Simulation summary

corundum-type V2O3 (R-3c); hybrid DFT (HSE06); calculated direct band gap 2.15 eV; density 4.95 g/cm3 [experiment: density = 4.95 g/cm³ (corundum type); V2O3 (C2/c): band gap = 0.6 eV (at an unstated temperature)]
Cu₂₈Be₃Ge₅ (No. 157); DFT (LDA); V/N 11.2 A^3/atom
KGaSe2 (I4/mcm), (211) surface; DFT (r2SCAN); E_surf 0.29 J/m²
In₂AlP₃ (No. 119); hybrid DFT (HSE06); calculated energy band gap 2.10 eV
PrRh₄Hg₂B₂ (No. 162); DFT (r2SCAN) (remark: 4f moments left out); net magnetic moment μ 0.00 μ_B/atom
Sr₂CdS₃ (No. 164); r2SCAN+rVV10; V/N 24.6 A^3/atom
Fe₂PdAu (No. 51); DFT (r2SCAN); density 12.03 g/cm3; formation energy with respect to competing phases 34 meV atom⁻¹; crystal binding energy relative to isolated atoms 4.25 eV per atom; N(EF) 0.67 per eV per atom
Na₂Si₃O₇ (No. 113); DFT (r2SCAN); formation enthalpy -2.78 eV per atom
Ba₂InBi₂F (No. 19), (111) surface; r2SCAN+rVV10; E_surf 0.59 J/m²
Ag₂Ta₂O₇ (No. 227); DFT (r2SCAN) (remark: the magnetic order is undecided); largest site-resolved magnetic moment 0.75 μ_B; saturation magnetization 0.16 T; Fermi-level spin polarization magnitude 57 %; E(lowest non-FM order) − E(FM) 0.0 meV per magnetic atom
Ni₂Al₃Si (No. 139), interstitial He atom; DFT (r2SCAN) (remark: in a cell of 24 atoms); interstitial helium binding energy -0.27 eV; excess volume of the cell with one added He atom over the pristine cell 1.6 Å³
Gd7Cu16TaO32 (P1); r2SCAN+U; density 7.44 g/cm3; formation energy with respect to competing phases 81 meV atom⁻¹
Cu(NO₃)₂ (No. 2), (11̄0) surface; r2SCAN+U+rVV10; E_surf 0.14 J/m²
NaAlSiSe₄ (No. 82); DFT (r2SCAN); V/N 26.3 A^3/atom
KSiF5 (R3m); DFT (r2SCAN); net magnetic moment μ 0.00 μ_B/atom
Na₃Sr₂TaO₆ (No. 70); DFT (r2SCAN); calculated energy band gap 4.39 eV
Pb₂Hf₂Ge₁₁O₃₀ (No. 162); r2SCAN+rVV10; modulus of rigidity 120 GPa; E-modulus 307 GPa
Na2CdGeS4 (I-4); r2SCAN+rVV10; net magnetic moment μ 0.00 μ_B/atom
LaCu₃Ti₄O₁₂ (No. 204); r2SCAN+U; density 5.67 g/cm3; formation energy with respect to competing phases 28 meV atom⁻¹; N(EF) 0.30 per eV per atom
Pd₉Be₇Al₂ (No. 65); DFT (r2SCAN); V/N 11.9 A^3/atom
TaMoB₃ (No. 63); DFT (r2SCAN); density 10.69 g/cm3; formation energy with respect to competing phases 16 meV atom⁻¹; crystal binding energy relative to isolated atoms 7.04 eV per atom; N(EF) 0.28 per eV per atom
CaBiCoSc₂I₄ (No. 160); r2SCAN+rVV10; density 5.26 g/cm3; formation energy with respect to competing phases 61 meV atom⁻¹; crystal binding energy relative to isolated atoms 3.85 eV per atom
ZrSn(BO₃)₂ (No. 148); r2SCAN+rVV10; modulus of rigidity 47 GPa; E-modulus 124 GPa
Hf2Ru5OsAl4 (P-3m1), (11-20) surface; DFT (r2SCAN) (remark: on (11−20), next to Al, Hf, Os and Ru); DFT-r2SCAN energy of side-by-side N₂ dissociation products -1.53 eV